Computed values

Q: What does r2SCAN meta-GGA give for K$_{4}$LiPu$_{3}$O$_{8}$ (No. 166)?
A: The modulus of the Pu atomic spin moment with SO coupling is 3.69 μ_B and the net μ$_{spin}$ (SOC) is 12.54 μB per formula unit.

Q: What does r2SCAN shifted to the HSE06 gap give for Na$_{3}$OCl (No. 221)?
A: The n(0) is 1.61, the ε$_{∞}$ is 2.58, the real refractive index (589 nm) is 1.64, the Abbe's number is 22, the E$_{onset}$ (direct absorption, α = 1/μm) is 3.59 eV and the calculated absorption onset energy minus bandgap is 0.01 eV.

Q: What does r2SCAN+rVV10 give for Cs$_{2}$SnIBr$_{5}$ (No. 107)?
A: The number of electrons in occupied 5p states per Cs atom is 6.0, the mean energy of the filled cesium 5p states measured from the valence band edge is -6.86 eV, the number of electrons in occupied 5s states per Sn atom is 1.2, the mean energy of the filled tin 5s states measured from the valence band edge is -7.49 eV, the number of electrons in occupied 5p states per Sn atom is 1.9 and the number of electrons in occupied 5p states per I atom is 5.3.

Q: What does r2SCAN meta-GGA give for V$_{6}$Ga$_{2}$P (No. 189)?
A: The bulk modulus is 112 GPa.

Q: What does r2SCAN meta-GGA give for disilver chromate (No. 62)?
A: The atomic volume is 13.7 A^3/atom.
When it is measured, the volume is 13.99 Å³/atom (diffraction).

Q: What does r2SCAN meta-GGA give for Sc$_{2}$PtAg (No. 123)?
A: The wavelength at the reflectance minimum is 460 nm and the reflectivity at the bottom of the spectral dip is 23 %.

Q: What does r2SCAN+rVV10 give for YTe$_{2}$ (No. 12)?
A: The Bader volume averaged over Y sites is 16.2 Å³ and the Bader volume averaged over Te sites is 36.7 Å³.

Q: What does r2SCAN meta-GGA give for alpha-LiUO$_{2}$(AsO$_{4}$)?
A: The E above hull is 0.0 meV per atom, the cohesive energy is 5.41 eV/atom, the volumetric mass density is 5.48 g/cm³ and the E$_{form}$ (SOC) is -2.423 eV/atom.

Task: estimate the r2SCAN meta-GGA result for La$_{3}$RhPd (No. 2).
Answer: number of electrons in occupied 4d states per Pd atom 9.2 and band center ε_4d − E$_{F}$ of occupied Pd states -3.43 eV

Q: What does r2SCAN meta-GGA give for FeNiIr$_{2}$ (No. 119)?
A: The net magnetization is 0.90 T and the spin polarization ratio at the Fermi level is 5 %.

Task: estimate the r2SCAN meta-GGA result for CaRu4B4 (P42/nmc).
Answer: ε$_{2}$ at 0.5 eV excluding the intraband (Drude) term 68, ε$_{2}$ at 0.75 eV excluding the intraband (Drude) term 29, ε$_{2}$ at 1 eV excluding the intraband (Drude) term 27, ε$_{2}$ at 1.25 eV excluding the intraband (Drude) term 31, ε$_{2}$ at 1.5 eV excluding the intraband (Drude) term 33 and ε$_{2}$ at 2 eV excluding the intraband (Drude) term 22

Task: estimate the r2SCAN meta-GGA result for Y$_{3}$Zn$_{2}$Ga$_{4}$ (No. 12).
Answer: nearest-neighbour bond length d(Zn–Ga) 2.48 Å and nearest-neighbour bond length d(Y–Ga) 3.03 Å